First-principles data

At the WC level, B2 TiPt (at 16 GPa) shows a calculated band gap of 0.0 eV.
According to hybrid DFT (HSE06), delafossite AgScO2 has a calculated band gap of 3.5 eV. As measured, it has an optical gap of 3.8 eV (powder, diffuse reflectance).
At the HSE06+D3 level, C6H6Se4 (#4) (at 1 GPa) shows a calculated band gap of 1.6 eV.
According to rev-vdW-DF2, C10F8 (#14) has a calculated band gap of 2.9 eV.
At the BEEF-vdW level, Fe4ZnGa3 (R-3m) shows a calculated band gap of 0.0 eV.
At the hybrid DFT (HSE06) level, CaMgPH (R-3m) (+1% biaxial strain in the (0001) plane) shows a calculated band gap of 2.1 eV.
At the HSEsol level, MgAuSb (F-43m) (+2% biaxial strain in the (001) plane, other dimensions held) shows a calculated band gap of 0.0 eV.
According to hybrid DFT (HSE06), ZrTlAg3S4 (#215) (-0.5% biaxial strain in the (001) plane) has a calculated band gap of 2.9 eV.